Computed values

Task: estimate the r2SCAN result for Ga₂Al₄N₃P₃ (P3m1).
Answer: cell parameter a 3.502 Å, unit cell dimension c 17.11 Å, crystal density 3.494 g/cm3 and mean nearest-neighbour distance 2.047 Å

Task: estimate the PBEsol result for Sc₅SeS₄ (Immm).
Answer: formation energy per atom -1.94 eV/atom

Q: What does HSE06 give for L12 Pt₃Sn (Pm3̄m) (+5.4% shear deformation between [110] and [001])?
A: The mean density of states in a window of roughly ±0.2 eV centred on EF is 0.224 states/eV per atom, the mean magnitude of the group velocity on the Fermi surface is 3.767 10⁵ m/s, the total energy per atom referenced to zero strain is 13.58 meV atom⁻¹ and the shearing stress (τ) is 4.859 GPa.

Q: What does PBEsol+SOC give for Co₅Al (P6̄2m) (biaxial ε∥ = -2%, (0001) plane)?
A: The magnetization M is 1.08 μB/atom.

Task: estimate the PBEsol result for Zr₂CdAl (P4/mmm) (constrained to the Zr₂ZnAl lattice).
Answer: mean density of states in a window of roughly ±0.2 eV centred on EF 0.808 states/eV per atom, mean magnitude of the group velocity on the Fermi surface 3.533 10⁵ m/s, polycrystalline shear modulus in the Voigt-Reuss-Hill approximation 51.47 GPa, E_Hill 137.7 GPa, elastic tensor component C11 161.4 GPa and elastic tensor component C12 124.4 GPa

Task: estimate the r2SCAN+rVV10 result for SnVS₂Se₂ (P3̄m1).
Answer: lowest zone-centre optic mode frequency (negative when imaginary) 26.77 cm-1

Task: estimate the PBEsol result for SrHg₂Ga₂ (P4/nmm) (biaxial ε∥ = -2%, (110) plane).
Answer: volume per atom 22.8 Å^3/atom

Q: What does SevenNet-0 (machine-learned potential) give for Sc₂SbPO₆ (R3m) (remark: without LO-TO splitting)?
A: The ω_max(Γ) is 704 cm-1.

Q: What does HSE06 give for Sn3PbO8 (Pm) (-1% biaxial strain in the (001) plane)?
A: The calculated Eg is 1.89 eV.

Q: What does r2SCAN give for Si-III (uniaxial [110] strain of +3%)?
A: The volume per atom is 18.7 Å^3/atom.
In experiments on unstrained Si (Ia-3), the volume is 18.26 Å³/atom (diffraction).

Task: estimate the HSE06 result for OsNi₆Cu (P4/mmm).
Answer: mean density of states in a window of roughly ±0.2 eV centred on EF 0.593 states/eV per atom

Task: estimate the OFR2 result for MgZrF₆ (P4/mmm) (biaxial ε∥ = +0.8%, (001) plane).
Answer: volume per atom 16.7 Å^3/atom